At the LC-ωPBE level, YGa4AlN6 (space group P3m1, trigonal) shows a theoretical VBM–CBM gap of 8.21 eV.
At the hybrid DFT (HSE06) level, beta-Al2TiO5 shows a theoretical VBM–CBM gap of 4.84 eV.
At the hybrid DFT (HSE06) level, AgZnScSe3 (space group Cm, monoclinic) (cell parameters taken from AgZnGaSe3) shows a theoretical VBM–CBM gap of 2.30 eV.
According to hybrid DFT (HSE06), HgPbSe2 (space group P-4m2) has a theoretical VBM–CBM gap of 0.76 eV.
According to hybrid DFT (HSE06), SrCaNb2B8 (space group Immm) has a theoretical VBM–CBM gap of 0.00 eV.
At the hybrid DFT (HSE06) level, SrAu2AgGe (space group Imm2, orthorhombic) shows a theoretical VBM–CBM gap of 0.00 eV.
At the DFT (r2SCAN) level, Fe2Co (space group Fd-3m, cubic) shows a theoretical VBM–CBM gap of 0.00 eV.
According to PBE0, ScAlN2 (space group R-3m, rhombohedral) (at 5 GPa) has a theoretical VBM–CBM gap of 2.60 eV.
According to DD-PBE0, SrZnAsH (space group P3m1, trigonal) has a theoretical VBM–CBM gap of 1.81 eV.
At the HISS level, Sn2AsS (space group R-3m) (-1.2% uniaxial strain along [11-20]) shows a theoretical VBM–CBM gap of 0.00 eV.
At the hybrid DFT (HSE06) level, LaPtSbO6 (space group P312, trigonal) shows a theoretical VBM–CBM gap of 4.21 eV.
At the hybrid DFT (HSE06) level, Ba2MgBi2 (space group Cmc21) shows a theoretical VBM–CBM gap of 0.91 eV.
At the r²SCANh level, YSc2GaN4 (space group Cmmm) (-2.4% biaxial strain in the (001) plane, other dimensions held) shows a theoretical VBM–CBM gap of 1.38 eV.
According to HISS, Rb2ZrCl2Br4 (space group C2/m, monoclinic) (cell parameters taken from Rb2TiCl2Br4) has a theoretical VBM–CBM gap of 4.48 eV.
At the hybrid DFT (HSE06) level, LaAu4Ag2 (space group I4/mmm, tetragonal) shows a theoretical VBM–CBM gap of 0.00 eV.
According to HISS, WRuN (space group P2/m, monoclinic) has a theoretical VBM–CBM gap of 0.00 eV.
According to WC, MgCuN (space group P42/mmc) has a theoretical VBM–CBM gap of 0.00 eV.
At the DFT (r2SCAN) level, VFeRhPt (space group Pmmm, orthorhombic) (+0.5% [001] uniaxial strain) (remark: doubtful) shows a theoretical VBM–CBM gap of 0.00 eV.
At the PBEsol+DMFT level, RuIrNiAl3 (space group P3m1) shows a theoretical VBM–CBM gap of 0.00 eV.
At the mBJ level, MgInNO (space group Pmc21, orthorhombic) shows a theoretical VBM–CBM gap of 2.01 eV.
According to hybrid DFT (HSE06), HfZrO4 (space group P-421m) has a theoretical VBM–CBM gap of 5.44 eV.
According to hybrid DFT (HSE06), Ga4InSb5 (space group Imm2, orthorhombic) has a theoretical VBM–CBM gap of 0.55 eV.
According to mBJ, Cu2GeS3 (space group Cmc21, orthorhombic) has a theoretical VBM–CBM gap of 0.87 eV. In the lab, Cu2GeS3 (Cc) shows a band gap of 1.65 eV (powder, 295 K, quantum-efficiency edge).
At the TM level, Au2Ge2BiSb (space group Pm, monoclinic) (-1% [001] uniaxial strain) shows a theoretical VBM–CBM gap of 0.00 eV.
At the HISS level, La6As2SbBi3 (space group C2/m) (at 6 GPa) shows a theoretical VBM–CBM gap of 0.00 eV.
According to TPSS, Pb3Ge5 (space group Amm2, orthorhombic) (cell parameters taken from Sn3Ge5) has a theoretical VBM–CBM gap of 0.00 eV.
At the GW (G0W0 from HSE06) level, CsZnBiF6 (space group P312, trigonal) shows a theoretical VBM–CBM gap of 7.85 eV.
According to HSE03, L11 PtCu ((11-20) biaxial strain, ε∥ = +4.5%, ε⊥ = 0) has a theoretical VBM–CBM gap of 0.00 eV.
According to hybrid DFT (HSE06), Sc2InAlN4 (space group C2/m, monoclinic) (-1.6% [100] uniaxial strain) has a theoretical VBM–CBM gap of 2.73 eV.
According to r²SCAN+D3(BJ), ZrTe2 (space group R-3m, rhombohedral) (+2.4% [11-20] uniaxial strain) has a theoretical VBM–CBM gap of 0.00 eV.
At the DFT (LDA) level, YLuCo4Ge4 (space group Cmmm) shows a theoretical VBM–CBM gap of 0.00 eV.
According to hybrid DFT (HSE06), Ca2Zn3 (space group Immm, orthorhombic) has a theoretical VBM–CBM gap of 0.00 eV.